Calculated properties

With PBEsol, we obtain for GdSi (space group Pnma) a cell parameter a of 7.891 Å, a unit cell dimension b of 3.834 Å, a c lattice constant of 5.692 Å, a D_calc of 7.147 g/cm^3, a nearest-neighbor distance averaged over all atoms of 2.708 Å and a separation of the closest pair of atoms of 2.463 Å. In the lab, GdSi (Pnma) shows a = 7.973, b = 3.858, c = 5.753 Å (diffraction, on the paper's own axes) and a density of 6.976 g/cm³ (X-ray).